crystal, symmetry, case, experiment, method, result
Ti3MoC3N, R3m, "O substituting for C (site 1 of 3), 1 in 12", -, r2SCAN, lattice parameter a 3.042 Å; unit-cell parameter c 30.02 Å; ⟨d⟩ from the doped site to its 6 NNs 2.267 Å; relative change in volume per atom 0.252 %
famatinite (Cu₃SbS₄), -, "Si_S center, 1-in-16 replacement", -, r2SCAN, lattice parameter a 5.370 Å; unit-cell parameter c 10.79 Å; ⟨d⟩ from the doped site to its 4 NNs 2.388 Å; relative change in volume per atom 0.399 %
GaPt₃Sr₂Si₄, "P4̄m2, No. 115", -, -, r2SCAN, lattice parameter a 4.265 Å; unit-cell parameter c 10.17 Å
In3Al3As4Sb2, Cm, "Pb substituting for In (next to 2 As and 2 Sb), 1 in 9", -, r2SCAN, lattice parameter a 15.88 Å; b lattice parameter 4.266 Å; unit-cell parameter c 10.30 Å; ⟨d⟩ from the doped site to its 4 NNs 2.815 Å; relative change in volume per atom 1.228 %
tungsten dioxide (WO₂), "Fm3̄m, No. 225", -, -, r2SCAN, lattice parameter a 4.904 Å
ZnIr₃, "Imm2, No. 44", -, -, PBEsol, lattice parameter a 2.718 Å; b lattice parameter 8.688 Å; unit-cell parameter c 4.698 Å; ρ 19.22 g cm⁻³; average distance from each atom to its closest neighbor 2.632 Å; shortest interatomic distance 2.623 Å
Nb₄BaO₆, "Cmmm, No. 65", "P_O center (4-fold site), 1-in-18 replacement", -, r2SCAN, lattice parameter a 6.069 Å; b lattice parameter 6.052 Å; unit-cell parameter c 8.114 Å; ⟨d⟩ from the doped site to its 4 NNs 2.292 Å; relative change in volume per atom 3.194 %
CrZr₂LaN₄, "P2₁/m, No. 11", -, -, r2SCAN, lattice parameter a 3.302 Å; b lattice parameter 11.09 Å; unit-cell parameter c 5.873 Å
Ir₅Sc₂P₂, "P4/mmm, No. 123", -, -, r2SCAN, lattice parameter a 4.006 Å; unit-cell parameter c 8.431 Å
Y₆P₃TeSe₂, "P1̄, No. 2", -, -, r2SCAN, lattice parameter a 4.060 Å; b lattice parameter 8.270 Å; unit-cell parameter c 9.210 Å
theta-CuGa2, P4/mmm, -, "a = 2.83, c = 5.84 Å (tetragonal, cell with 3 atoms)", r2SCAN, lattice parameter a 2.816 Å; unit-cell parameter c 5.753 Å
rutile-type silicon dioxide, -, "Na_Si center, 1-in-16 replacement", -, r2SCAN, lattice parameter a 4.226 Å; unit-cell parameter c 2.698 Å; ⟨d⟩ from the doped site to its 6 NNs 2.032 Å; relative change in volume per atom 3.034 %
InZnTi₄N₂, "P6̄m2, No. 187", -, -, r2SCAN, lattice parameter a 3.044 Å; unit-cell parameter c 13.61 Å
pyrite-type platinum diphosphide, -, -, "a = 5.69 Å (C2 (pyrite type), diffraction)", r2SCAN, lattice parameter a 5.723 Å
Tl₄Br₃At, "Cmmm, No. 65", "Cd_Tl center (next to 2 At and 4 Br), 1-in-16 replacement", -, r2SCAN, lattice parameter a 9.532 Å; b lattice parameter 13.60 Å; unit-cell parameter c 4.807 Å; ⟨d⟩ from the doped site to its 6 NNs 3.252 Å; relative change in volume per atom -1.403 %
Al₃Ga₃P₄As₂, "Pm, No. 6", "Sn_As center (next to 1 Al and 3 Ga), 1-in-4 replacement", -, r2SCAN, lattice parameter a 6.862 Å; b lattice parameter 3.895 Å; unit-cell parameter c 9.722 Å; ⟨d⟩ from the doped site to its 4 NNs 2.571 Å; relative change in volume per atom 2.212 %
Rh₅MoV₄, "P4/mmm, No. 123", "Ti_V center (site 1 of 2), x_Ti = 25%", -, r2SCAN, lattice parameter a 2.749 Å; unit-cell parameter c 18.35 Å; ⟨d⟩ from the doped site to its 12 NNs 2.719 Å; relative change in volume per atom 1.855 %
Ag2Al, Fmmm, -, "Ag2Al (Mg type (hP2), P63/mmc): density 8.12 g/cm³", PBEsol, lattice parameter a 4.597 Å; b lattice parameter 4.603 Å; ρ 8.411 g cm⁻³; average distance from each atom to its closest neighbor 2.711 Å; avg. distance from Ag to its 14 NNs 2.940 Å
RhLaAsO, "P4/nmm, No. 129", "Pb_As center, 1-in-8 replacement", -, r2SCAN, lattice parameter a 4.126 Å; unit-cell parameter c 8.700 Å; ⟨d⟩ from the doped site to its 4 NNs 2.680 Å; relative change in volume per atom 1.551 %
InNb₃, "Pm3̄n, No. 223", "Al_In center, 1-in-8 replacement", -, r2SCAN, lattice parameter a 5.293 Å; ⟨d⟩ from the doped site to its 12 NNs 2.885 Å; relative change in volume per atom -0.760 %
TaNb2MoC2, P3m1, "Si substituting for C (next to 6 Nb), 1 in 8", -, r2SCAN, lattice parameter a 3.153 Å; unit-cell parameter c 9.807 Å; ⟨d⟩ from the doped site to its 6 NNs 2.347 Å; relative change in volume per atom 3.403 %
Mg2TaPd9, P4/mmm, -, -, r2SCAN, lattice parameter a 3.927 Å; unit-cell parameter c 11.85 Å; ρ 10.79 g cm⁻³; average distance from each atom to its closest neighbor 2.750 Å; avg. distance from Mg to its 12 NNs 2.799 Å
InZnCo₂Ir₂Ti₂, "P4̄m2, No. 115", "Li_Zn center, 1-in-4 replacement", -, r2SCAN, lattice parameter a 4.300 Å; unit-cell parameter c 6.121 Å; ⟨d⟩ from the doped site to its 8 NNs 2.582 Å; relative change in volume per atom -0.491 %
Sr2Ti2Sb2OF2, I4/mmm, -, a = 4.109 Å, r2SCAN, lattice parameter a 4.098 Å; unit-cell parameter c 21.08 Å
Pt3GaO8, R-3m, -, -, r2SCAN+D3(BJ), lattice parameter a 6.153 Å; unit-cell parameter c 12.84 Å
Ga₅Co₂Ba, "Immm, No. 71", -, -, r2SCAN, lattice parameter a 4.084 Å; b lattice parameter 6.881 Å; unit-cell parameter c 10.60 Å; ρ 6.730 g cm⁻³; average distance from each atom to its closest neighbor 2.481 Å; shortest interatomic distance 2.253 Å
CuAg₇, "I4/mmm, No. 139", -, -, r2SCAN, lattice parameter a 4.071 Å; unit-cell parameter c 16.00 Å
PdTa₂S₆, "C2/m, No. 12", -, "a = 11.787, b = 3.272, c = 9.971 Å (diffraction, on the paper's own axes)", r2SCAN+D3(BJ), lattice parameter a 11.84 Å; b lattice parameter 3.275 Å; unit-cell parameter c 9.967 Å
BiSnIn, "F4̄3m, No. 216", -, -, r2SCAN, lattice parameter a 7.408 Å
Sr₂P, "R3̄m, No. 166", -, -, r2SCAN, lattice parameter a 4.460 Å; unit-cell parameter c 22.42 Å; ρ 2.660 g cm⁻³; average distance from each atom to its closest neighbor 3.011 Å; shortest interatomic distance 3.011 Å
tungsten (W), "Pm3̄n, No. 223", "Hf_W center (12-fold site), 1-in-32 replacement", -, r2SCAN, lattice parameter a 5.067 Å; ⟨d⟩ from the doped site to its 12 NNs 2.871 Å; relative change in volume per atom 0.779 %
GeSbTe₃, -, "S_Te center (next to 1 Ge and 2 Sb) in a sheet, x_S = 16.7%", -, r2SCAN, lattice parameter a 4.011 Å; b lattice parameter 7.134 Å; separation of the outermost nuclei along the surface normal 7.394 Å; ⟨d⟩ from the doped site to its 3 NNs 2.619 Å; relative change in area per atom -2.031 %